First-principles data

Task: estimate the GGA-PBEsol result for HfNbN2 (space group P-6m2) (at 10 GPa).
Answer: calculated band gap 0.00 eV

Q: What does GGA-PBEsol give for tetragonal Na₂WF₄Cl₂ (space group P4/mmm, no. 123)?
A: The density of states within about 0.2 eV of the Fermi energy is 0.873 states/eV per atom.

Q: What does GGA-PBE give for orthorhombic PtNi₃ (space group Cmmm, no. 65)?
A: The density of states within about 0.2 eV of the Fermi energy is 1.534 states/eV per atom, the spin polarisation near the Fermi level is -68.06 % and the max. atomic spin moment m_s is 0.789 μB.

As measured, unstrained YTaO4 (phase not stated) has an optical gap of 5.1 eV (absorbance spectrum).
Q: What does GGA-PBEsol give for monoclinic yttrium orthotantalate (YTaO₄) (space group P2₁, no. 4) (+1% biaxial strain in the (001) plane)?
A: The calculated band gap is 3.02 eV.

Task: estimate the optB88-vdW result for orthorhombic ZnMnTe₂ (space group Pmmm, no. 47) (+2.25% biaxial strain in the (010) plane).
Answer: magnetic moment 0.00 μ_B/atom

Experiment gives unstrained NiSi (Pnma) a volume of 12.15 Å³/atom (diffraction).
Q: What does CHGNet 0.3.0 (machine-learned potential) give for MnP-type NiSi (space group Pnma) (+1.2% uniaxial strain along [001]) (remark: doubtful: it relaxed to a cell whose proportions differ from the given one's by over 8%)?
A: The cell volume per atom is 12.2 Å^3/atom.

Q: What does rVV10 give for monoclinic ordered Sn₀.₅Ge₀.₅Bi₂S₄ (space group C2/m, no. 12)?
A: The effective mass of electrons is 0.22 m₀.

Experimentally, PrBi2O4I (P4/mmm) at ambient pressure has a = 3.969, c = 9.619 Å (diffraction).
Task: estimate the GGA-PBEsol result for tetragonal PrBi₂O₄I (space group P4/mmm, no. 123) (at 8 GPa).
Answer: length of lattice vector a 3.899 angstrom, c 8.819 angstrom, ρ 9.285 g/cc, mean distance to the closest neighbouring atom 2.393 angstrom, distance from bismuth to the closest atom in its first coordination shell 2.230 angstrom and maximum distance from Bi to its first-shell neighbors 2.230 angstrom

Q: What does DFT-LDA give for SiSn (space group C222)?
A: The density of states within about 0.4 eV of the Fermi energy is 0.404 states/eV per atom.

Task: estimate the PBE+U result for orthorhombic NaCoCl₃ (space group Cmcm, no. 63) (+1.6% biaxial strain in the (001) plane).
Answer: max. atomic spin moment m_s 2.633 μB

Task: estimate the r²SCAN result for rhombohedral W₃Mn (space group R3̄m, no. 166).
Answer: calculated band gap 0.00 eV

In experiments on unstrained Mo2N (I41/amd), the volume is 11.76 Å³/atom (diffraction).
Task: estimate the CHGNet 0.3.0 (machine-learned potential) result for tetragonal dimolybdenum nitride (-1.2% biaxial strain in the (001) plane).
Answer: cell volume per atom 12.2 Å^3/atom

Task: estimate the HSEsol result for calcite-type InBO3 (space group R-3c).
Answer: calculated smallest valence-to-conduction band gap at the same k-point 4.705 eV

Task: estimate the SevenNet-0 (machine-learned potential) result for RuNi6Al (space group P4/mmm) (+0.8% uniaxial strain along [110]).
Answer: strain-induced change in total energy 0.283 meV atom⁻¹ and tension-positive uniaxial stress 1.009 GPa

Task: estimate the rev-vdW-DF2 result for trigonal ordered W₀.₂₅Mo₀.₇₅Se₀.₇₅Te₁.₂₅ (space group P3m1, no. 156) (+3.38% shear strain between [1-100] and [0001]).
Answer: calculated smallest valence-to-conduction band gap at the same k-point 0.571 eV

Q: What does DFT-LDA give for rhombohedral Fe₄CoMn₂Ni (space group R3m, no. 160)?
A: The formation energy per atom is 0.12 eV atom⁻¹.